{"formula": "hexagonal UNiGa", "sg": "P6̄2m", "case": "(112̄1) face, terminated by 2 Ni over 2 U", "xc": "r²SCAN", "work function [eV]": 3.25}
{"formula": "orthorhombic Ti₂ZnB₂", "sg": "Cmmm", "case": "(110) face, terminated by Zn over B", "xc": "r²SCAN", "work function [eV]": 4.48}
{"formula": "cubic RbOs₂O₆", "sg": "Fd3̄m", "case": "(210) face, terminated by O over RbO₂, O and Os₂O₂", "xc": "r²SCAN", "work function [eV]": 5.32}
{"formula": "rhombohedral NiFe₅O₈", "sg": "R3̄m", "case": "(101̄1) face, terminated by Fe over Fe and 4 O", "xc": "r²SCAN", "work function [eV]": 3.71}
{"formula": "hexagonal Mg₄IrPdSi₂", "sg": "P6̄m2", "case": "(101̄0) face, terminated by half a layer of Si over Mg₂Ir", "xc": "r²SCAN", "work function [eV]": 4.09}
{"formula": "swedenborgite (NaBe₄SbO₇)", "case": "(0001) face, terminated by Sb over 4 O", "xc": "r²SCAN", "work function [eV]": 5.92}
{"formula": "cubic LiMgAuSn", "sg": "F4̄3m", "case": "(100) face, terminated by half a layer of MgSn over LiAu", "xc": "r²SCAN", "work function [eV]": 3.97}
{"formula": "CaWB3", "sg": "P21/m", "case": "(10-1) surface, ending in WB over B", "xc": "r²SCAN", "work function [eV]": 4.85}
{"formula": "Y5Ir3", "sg": "P4/ncc", "case": "(100) surface, ending in Y over Ir", "xc": "r²SCAN", "work function [eV]": 3.22}
{"formula": "kagome FeSn", "sg": "P6/mmm", "case": "(10-10) surface, ending in half a plane of FeSn over Sn", "xc": "r²SCAN", "work function [eV]": 4.32, "experiment": "FeSn (hexagonal kagome (alternating Fe3Sn and Sn2 layers), P6/mmm): work function = 4.1 eV (film, (0001) face, secondary electron cut-off photoemission)"}
{"formula": "Bi4Sb3Te", "sg": "Pm", "case": "(001) surface, ending in SbTe over Bi", "xc": "r²SCAN+rVV10", "work function [eV]": 4.89}
{"formula": "hexagonal MnPd₅", "sg": "P6̄2m", "case": "(101̄1) face, terminated by Mn over Pd", "xc": "r²SCAN", "work function [eV]": 4.32}
{"formula": "tetragonal W₄Mo₅", "sg": "I4/mmm", "case": "(110) face, terminated by WMo₂ over W₂Mo", "xc": "r²SCAN", "work function [eV]": 4.66}
{"formula": "hexagonal Ba₃MoN₃", "sg": "P6₃/m", "case": "(101̄1) face, terminated by Ba over Ba and N", "xc": "r²SCAN+rVV10", "work function [eV]": 2.25}
{"formula": "orthorhombic Dy₂NiSn₆", "sg": "Cmmm", "case": "(010) face, terminated by 2 Sn over Ni", "xc": "r²SCAN", "work function [eV]": 4.38}
{"formula": "skutterudite LaRu₄Sb₁₂", "case": "(110) face, terminated by 2 Sb over Ru₂Sb₂", "xc": "r²SCAN", "work function [eV]": 4.76}